DFT results

HSE06 hybrid DFT predicts that KLiPdCl<sub>6</sub> (P312, No. 149) (-2.4% biaxial strain in the (11-20) plane) has a computed electronic band gap of 2.65 eV. optB88-vdW gives N<sub>3</sub>Cl (Cmc2<sub>1</sub>, No. 36) a computed electronic band gap of 2.42 eV. HSE06 hybrid DFT predicts that ClLuO4Sb2 (P4/mmm, #123) has a computed electronic band gap of 1.72 eV. BEEF-vdW gives CaCo<sub>2</sub>Si<sub>2</sub> (I4/mmm, No. 139) (-2.4% biaxial strain in the (001) plane) a computed electronic band gap of 0.00 eV. HISS gives MgZnS<sub>2</sub> (I-42d, No. 122) (+2% uniaxial strain along [110]) a computed electronic band gap of 4.42 eV. r²SCAN+D3(BJ) predicts that 3R-AgAlO<sub>2</sub> (+0.8% biaxial strain in the (0001) plane) has a computed electronic band gap of 1.88 eV. When unstrained AgAlO2 (R-3m) is measured, the optical gap is 3.6 eV (powder, diffuse reflectance). DFT (PBEsol) predicts that SrIn<sub>5</sub> (F-43m, No. 216) has a computed electronic band gap of 0.00 eV. DFT (PBEsol) predicts that Sr<sub>2</sub>Ca<sub>3</sub>Bi<sub>2</sub>O<sub>2</sub> (P-4m2, No. 115) has a computed electronic band gap of 0.60 eV. HSE06+D3(BJ) gives AlPS<sub>4</sub> (I-4, No. 82) a computed electronic band gap of 3.44 eV. HSE06 hybrid DFT predicts that Tl<sub>2</sub>SiSe<sub>3</sub> (P-1, No. 2) (-2.4% biaxial strain in the (001) plane) has a computed electronic band gap of 2.19 eV. Measurements on unstrained Tl2SiSe3 (phase not stated) find a band gap of 2.1 eV. HSE06 hybrid DFT gives zinc-blende AlAs (F-43m, No. 216) a computed electronic band gap of 2.12 eV. In the lab, it shows a band gap of 2.16 eV (cubic, indirect). r2SCAN meta-GGA predicts that MgIn<sub>2</sub>ZrN<sub>4</sub> (I-42m, No. 121) has a computed electronic band gap of 1.75 eV. HSEsol gives GeSn<sub>2</sub>S<sub>5</sub>Se (P3m1, No. 156) a computed electronic band gap of 1.01 eV. HSE06 hybrid DFT predicts that LiYSSe (R3m, No. 160) has a computed electronic band gap of 2.54 eV. GW (G0W0@HSE06) gives Ba<sub>2</sub>GaTaO<sub>6</sub> (Fm-3m, No. 225) a computed electronic band gap of 6.07 eV. GFN1-xTB (tight binding) gives zinc-blende BP (+1% uniaxial strain along [110]) a computed electronic band gap of 2.00 eV. Experimentally, unstrained BP (F-43m) has a band gap of 2.0 eV (300 K). r2SCAN meta-GGA gives defect chalcopyrite HgAl2Se4 (I-4) a computed electronic band gap of 2.04 eV. r2SCAN meta-GGA predicts that Zn<sub>5</sub>S<sub>3</sub>Te<sub>2</sub> (C2, No. 5) has a computed electronic band gap of 2.03 eV. DFT (PBEsol) predicts that SrRh<sub>2</sub>SiAs (I4mm, No. 107) has a computed electronic band gap of 0.00 eV. r2SCAN meta-GGA predicts that RbKPo (I-4m2, No. 119) has a computed electronic band gap of 1.95 eV. HISS+SOC gives WAl<sub>4</sub> (I4/m, No. 87) a computed electronic band gap of 0.00 eV. HSE06 hybrid DFT gives BaSrCd<sub>4</sub>Ag<sub>2</sub>Zn<sub>2</sub> (Amm2, No. 38) a computed electronic band gap of 0.00 eV. PBEsol+DMFT predicts that B2 RuAl (-1% biaxial strain in the (110) plane) has a computed electronic band gap of 0.00 eV. Experiment gives unstrained RuAl (Pm-3m) a band gap of 0 eV (metallic, no gap). r2SCAN meta-GGA predicts that Ir<sub>2</sub>Si<sub>3</sub> (P-3m1, No. 164) has a computed electronic band gap of 0.00 eV.